DFT results

At the r²SCAN level, Ba2InTaO6 (space group Fm-3m, No. 225) shows an enthalpy of formation of -3.0 eV/atom.

According to GGA-PBEsol, WMoN (space group I-4m2, No. 119) has an enthalpy of formation of -0.3 eV/atom.

According to DFT-LDA, HfTiN2 (space group P-6m2) (remark: doubtful: it includes the strain energy of another functional's geometry) has an enthalpy of formation of -2.3 eV/atom.

According to GGA-PBEsol, TaTi2C3 (space group P-3m1, No. 164) has an enthalpy of formation of -0.9 eV/atom.

At the r²SCAN level, CdZnO2 (space group I4_1/amd, No. 141) shows an enthalpy of formation of -1.4 eV/atom.

At the GGA-PBEsol level, NbCo2Al (space group P4/mmm) shows an enthalpy of formation of -0.4 eV/atom.

At the DFT-LDA level, LiInSe2 (space group R-3m) (remark: doubtful: it includes the strain energy of another functional's geometry) shows an enthalpy of formation of -0.8 eV/atom.

According to revTPSS, B2NAs (space group P-4m2) has an enthalpy of formation of 0.1 eV/atom.

According to WC, InAlP2 (space group P3m1, No. 156) has an enthalpy of formation of -0.4 eV/atom.

According to DFT-LDA, GaAl2PAs2 (space group P3m1, No. 156) has an enthalpy of formation of -0.5 eV/atom.

As measured, YCu (Pm-3m) has a formation enthalpy of -39 kJ/mol, or -0.2 eV/atom. At the DFT-LDA level, YCu (space group Pm-3m) shows an enthalpy of formation of -0.2 eV/atom.

According to LAK, K4CdP2 (space group R-3m, No. 166) has an enthalpy of formation of -0.5 eV/atom.

According to GGA-PBEsol, antiperovskite La3AlN (space group Pm-3m) has an enthalpy of formation of -0.8 eV/atom.

At the LAK level, TiTaSi2 (space group P4/mmm, No. 123) (remark: doubtful: it includes the strain energy of another functional's geometry) shows an enthalpy of formation of -0.2 eV/atom.

At the GGA-PBE level, TaNb (space group P4/nmm, No. 129) (remark: doubtful: it includes the strain energy of another functional's geometry) shows an enthalpy of formation of 0.0 eV/atom.

According to DFT-LDA, CsRb3I4 (space group Pm-3m, No. 221) has an enthalpy of formation of -1.9 eV/atom.